DFT results

Compound  Space group  Case  observed  Functional  Remark  Result
TaGa  Cmcm  -  -  MS0  -  density of states within about 0.2 eV of the Fermi level 0.214 states/eV per atom; mean Fermi velocity 5.330 10⁵ m/s
HfTiSi  P4/nmm  +2.4% uniaxial deformation along [110]  -  DFT-r2SCAN  -  lowest optical phonon at the zone centre (negative if imaginary) 102.2 cm⁻¹
rock-salt gallium monophosphide  -  -  GaP (F-43m): volume = 20.24 Å³/atom (diffraction)  GAM  -  volume 17 Å³ per atom
Sc2Co3Ga  R-3m  +1% strain along the [1-100] axis, no transverse cell relaxation  -  TASK  -  density of states within about 0.2 eV of the Fermi level 1.125 states/eV per atom
Zr2TaIr  P42/mmc  -  -  DFT (LDA)  -  energy of formation -0.5 eV per atom
KSnSe2S  P-1  -  -  r²SCAN+D3(BJ)  doubtful: the cell and its end members may not have kept one structure  energy of mixing from KSnS3 and KSnSe3 in the P-1 structure 14.60 meV/atom
Ag2NiSn  P4/mmm  -  -  DFT-PBEsol  without LO-TO splitting  top optical phonon 190 cm⁻¹
NiZrO3  R-3  -  -  DSH  -  computed band gap 6.2 eV
half-Heusler ZrPtPb  -  -  -  DFT-PBEsol  -  bulk modulus 136 GPa
TaNi6Cd  P4/mmm  -  -  DFT-HSE06  without LO-TO splitting  top optical phonon 258 cm⁻¹
Zr3Ag3Cu2  P-62m  -  -  DFT-r2SCAN  -  lowest optical phonon at the zone centre (negative if imaginary) 87.44 cm⁻¹
copper indium ditelluride (CuInTe2)  I-42d  -1.5% biaxial strain parallel to (110), zero out-of-plane strain  -  PET-OMAD-S (machine-learned potential)  -  lowest optical phonon at the zone centre (negative if imaginary) 42.05 cm⁻¹